Calculated properties

Task: estimate the PBEsol result for ordered AlAs0.5P0.5 (P3m1, No. 156).
Answer: average volume per atom 22 Å^3/atom

Task: estimate the r2SCAN+SOC result for hexagonal close-packed lanthanum (external pressure of 8 GPa).
Answer: average volume per atom 29 Å^3/atom
Experimentally, La (Fm-3m) at ambient pressure has a volume of 37.30 Å³/atom (diffraction).

Q: What does LDA give for L12 ScAl3 (Pm-3m) (at 10 GPa)?
A: The average volume per atom is 15 Å^3/atom.

Q: What does r2SCAN give for NiAgCu2 (P4/mmm)?
A: The average volume per atom is 13 Å^3/atom.

Q: What does PBE give for VZrC2 (P4/mmm, No. 123)?
A: The average volume per atom is 11 Å^3/atom.

Task: estimate the PBE+U result for 3R-copper aluminum oxide.
Answer: average volume per atom 10 Å^3/atom
In experiments on it, the volume is 10.04 Å³/atom (diffraction).

Task: estimate the LDA result for 2H-copper scandium oxide.
Answer: average volume per atom 12 Å^3/atom
As measured, CuScO2 (P63/mmc) has a volume of 12.78 Å³/atom (11 K, diffraction).

Q: What does PBE give for BAl2As3 (P3m1, No. 156)?
A: The average volume per atom is 20 Å^3/atom.

Q: What does rSCAN give for LaKO2 (R-3m, No. 166)?
A: The average volume per atom is 18 Å^3/atom.
In the lab, it shows a volume of 18.49 Å³/atom (diffraction).

Q: What does AM05 give for antiperovskite La3InN (Pm-3m)?
A: The average volume per atom is 27 Å^3/atom.
Experiment gives it a volume of 26.96 Å³/atom (diffraction).

Task: estimate the r2SCAN result for α-Zr2N2S.
Answer: average volume per atom 15 Å^3/atom
As measured, it has a volume of 14.43 Å³/atom (diffraction).

Q: What does optB88-vdW give for osbornite (titanium nitride) (under uniaxial strain of +1.6% in the [111] direction)?
A: The average volume per atom is 10 Å^3/atom.
In the lab, unstrained TiN (Fm-3m) shows a volume of 9.49 Å³/atom (diffraction).